* tetragonal Cu2InGaSe4 [I-4], Hg dopant on a Ga site, 1 out of 4: GGA-PBEsol (remark: doubtful: it includes the strain energy of another functional's geometry) substitution energy 1.1 eV
* monoclinic InGaAlN3(001) surface [P21], slab thickness = 9.8 Å: LDA calculated bandgap 1.7 eV
* orthorhombic hafnium germanate(100) surface [Cmmm], slab thickness = 6.5 Å: GGA-PBE conduction band minimum below the vacuum level 6.5 eV
* monoclinic Ge2Sc2Se2Te3(010) surface [Cm], slab thickness = 5.7 Å: GGA-PBEsol γ_surf 0.2 J/m2
* indium metal, (001)-oriented slab, thickness ≈ 12 Å: GGA-PBE (remark: doubtful) mean density of states in a window of roughly ±0.2 eV centred on EF 0.482 states/eV per atom
* monoclinic Ge2Bi3SbTe8 [Pm]: LDA calculated lowest direct bandgap 0.395 eV
* orthorhombic chromium thiobromide [Pmmn]: r²SCAN+rVV10 highest spin moment of any atom 2.778 μB [lab value: ordered moment = 3.09 μB (for Cr, at 1.8 K, by neutron diffraction, on a powder)]
* trigonal Cd2PI(11-20) surface [P3m1], slab thickness = 8.7 Å: r²SCAN average nearest-neighbor distance ⟨dNN⟩ 2.579 angstrom, z_max − z_min of the slab's atomic positions 7.285 angstrom, minimum interatomic distance 2.434 angstrom